Computed values

With PET-MAD, on structures that it relaxed and DFT didn't, we obtain for the (11-20) surface of Ti2TaMo2 in R-3m (remark: on (11−20), O next to Ta and Ti, H to Mo, Ta and Ti) a dissociative adsorption energy of H2O with fragments on neighboring sites, relaxed and evaluated with a machine-learned potential of -3.37 eV. Calculations on NbIr(011) in #51 with r2SCAN meta-GGA yield a workfunction of 4.51 eV. Calculations on Ba3SrTi4O12 in #107 with HSE06 hybrid DFT yield a theoretical band-gap energy (incl. SOC) of 3.32 eV. With r2SCAN meta-GGA, we obtain for Sn2Te3(0001) in #166 a workfunction of 4.93 eV. Calculations on interstitial He in MnP-type NiSi in Pnma with r2SCAN meta-GGA yield an interstitial helium binding energy of -3.95 eV, a volume change on inserting one He atom of 7.4 Å³ and a M_tot(host cell + one He atom) − M_tot(host cell) of 0.00 μ_B. Calculations on the (111) surface of B2 NiGa in Pm-3m (no spin) with DFT (PBEsol) yield a specific surface energy of 1.52 J/m2. With r2SCAN meta-GGA, we obtain for Ag4SnSe5 in #87 a volumetric mass density of 7.20 g/cm3, an energy relative to competing phases of 32 meV atom⁻¹, an atomization energy per atom of 2.93 eV atom⁻¹ and an electronic DOS g(E_F) of 0.31 per eV per atom. When Cs2HfI6 (Fm-3m) is measured, the volume is 43.46 Å³/atom (diffraction). Calculations on Cs2HfI6 in #225 with r2SCAN+rVV10 yield a V/N of 43.1 Å³ per atom.